First-principles data

r²SCANh run on zinc germanium dinitride (P-4m2, tetragonal) finished: theoretical band-gap energy = 2.35 eV [experiment: ZnGeN2 (Pna21): band gap = 3.3 eV (approximate value)]
a hybrid's calculation of manganese's light (HSE06 ΔSCF on r²SCAN+U's structure, scaled to measurement) run on strontium calcium fluoride (SrCa2F6) (I4/mmm, tetragonal) finished: emission energy Eem of Mn²⁺ = 2.41 eV
HSE06 hybrid DFT run on LaOSe (I4/mmm, tetragonal) finished: theoretical Eg (direct) = 2.12 eV, theoretical band gap with SOC = 1.95 eV, density ρ = 5.82 g/cm3, decomposition energy (negative if stable) = 39 meV per atom
r2SCAN meta-GGA run on MoPoO5 (P-1, triclinic) finished: decomposition energy (negative if stable) = 2 meV per atom
r2SCAN meta-GGA run on Fe2NiRu intermetallic (Fm-3m, cubic) finished: theoretical band-gap energy = 0.00 eV
r2SCAN meta-GGA run on ordered MgSe0.5S0.5 (010) (Pnma, orthorhombic) finished: γ_surf = 0.57 J/m²
r²SCAN+U run on Cs16Li16Co7O27(BO3)(O2) (P1, triclinic) finished: bulk modulus B = 39 GPa
r²SCAN+rVV10 run on Na2CdSnSe4 (I-4) finished: magnetic moment per atom = 0.00 μ_B/atom
an optimally tuned hybrid (PBE-based) run on Cs(H2S)(SeH) (Cm, monoclinic) finished: optimally tuned αSR = 46.9 %, spread Ω of the Wannier function used in the optimal tuning = 2.95 Å²
HSE06 hybrid DFT run on In8Ge6BPO28 (Cm, monoclinic) finished: theoretical band-gap energy = 3.62 eV
GW (G0W0@r²SCAN) run on LiDyOF2 (Cmcm, orthorhombic) (remark: 4f levels left out) finished: theoretical band-gap energy = 7.82 eV
r2SCAN meta-GGA run on magnesium rhodium germanide (MgRh2Ge2) (P-3m1, trigonal), (10-11) face finished: workfunction = 4.20 eV
r2SCAN meta-GGA run on RhSF (P4_2/mmc, tetragonal) finished: bulk modulus B = 142 GPa
HSE06, as a correction to r²SCAN+rVV10 run on carbon (101) (Immm, orthorhombic) finished: ionization potential from the HSE06 hybrid functional = 5.66 eV, HSE06 electron affinity = 4.26 eV [experiment: C (diamond, Fd-3m): electron affinity = -1.3 eV (hydrogen-terminated surface); C60 (fullerite, Fm-3m): ionisation energy = 6.2 eV (UPS)]
HSE06 hybrid DFT run on Y8AgSc7O16(O2)8 (Cm, monoclinic) finished: theoretical band-gap energy = 1.10 eV
an optimally tuned hybrid (PBE-based) run on perovskite lanthanum indium oxide finished: optimally tuned αSR = 22.4 %, spread Ω of the Wannier function used in the optimal tuning = 1.41 Å²